Calculated properties

Calculations on HfNbWN5 (space group Cmc21) with DFT (r2SCAN) yield a mean atomic volume of 13.0 Å^3/atom. With r²SCAN+rVV10, we obtain for BaCuBi (space group P63/mmc) a mean atomic volume of 30.2 Å^3/atom. Experiment gives it a volume of 30.43 Å³/atom (diffraction).